Simulation summary

Calculations on Au2 Sc1 [I4/mmm] with GGA-PBE yield an atomic volume of 18.7 A^3/atom.
Calculations on alpha-Zr [P63/mmc] with B3LYP yield an atomic volume of 24.1 A^3/atom. Experimentally, Zr (P63/mmc) has a volume of 23.28 Å³/atom (diffraction).
Calculations on B1 yttrium mononitride with vdW-DF2 yield an atomic volume of 15.5 A^3/atom. When it is measured, the volume is 14.50 Å³/atom (diffraction).
Calculations on skutterudite cobalt triarsenide [Im-3] with MS2 yield a ΔH_f of -0.37 eV per atom.
Calculations on CsCl-type zirconium cobalt with RPBE yield a spin moment per Zr atom of 0.09 μ_B and a spin moment per Co atom of 1.17 μ_B.
Calculations on Fe2(SeO3)3 (ferric selenite) [P63/m] with optB86b-vdW yield a spin moment per Fe atom of 3.63 μ_B.
With OFR2, we obtain for cadmium chromium selenide spinel an atomic volume of 21.9 A^3/atom. When it is measured, the volume is 22.07 Å³/atom (diffraction).
With PET-MAD (a learned potential that was trained on r2SCAN), at its own relaxed structure and not DFT's, we obtain for MoI2 (molybdenum diiodide) [Cmce] an atomic volume of 37.3 A^3/atom. Measurements on it find a volume of 34.64 Å³/atom (diffraction).
With optB88-vdW, we obtain for B15 Na1 [Imma] a lattice parameter a of 5.844 Å, a b-axis lattice constant of 10.275 Å and a cell parameter along the c axis of 8.455 Å. Experimentally, it has a = 5.847, b = 10.298, c = 8.415 Å (diffraction, on the paper's own axes).
With r2SCAN+D3, we obtain for CsCl-type CsAu [Pm-3m] a lattice parameter a of 4.218 Å. Experimentally, CsAu (Pm-3m) has a = 4.262 Å (diffraction).
With r2SCAN0, we obtain for rock-salt RbH [Fm-3m] a computed smallest direct band-gap energy E_g,dir of 4.83 eV. When it is measured, the optical gap is 4.91 eV (at an unstated temperature, by optical transmission).
With optB86b-vdW, we obtain for monoclinic chromium trichloride a lattice parameter a of 5.959 Å, a b-axis lattice constant of 10.318 Å, a cell parameter along the c axis of 6.075 Å and a unit-cell angle β of 108.53 deg. In experiments on CrCl3 (C2/m), a = 5.96, b = 10.319, c = 6.116 Å (monoclinic, powder, 293 K, neutron diffraction, on the paper's own axes).
With RPBE, we obtain for ThOTe (thorium oxytelluride) [P4/nmm] (remark: it relaxed far from the starting structure) a ΔH_f of -2.53 eV per atom.
With revPBE, we obtain for USi3 (uranium trisilicide) [Pm-3m] a lattice parameter a of 4.039 Å. When it is measured, a = 4.034 Å (L12 type).
Calculations on alpha-magnesium hydride with BLYP yield an atomic volume of 10.4 A^3/atom. In experiments on it, the volume is 10.27 Å³/atom (diffraction).
With PBE0, we obtain for jacobsite (Mn ferrite) a static ε_r of 18.2. In the lab, MnFe2O4 (Fd-3m) shows a static permittivity of 9.3 (polycrystal, 298 K).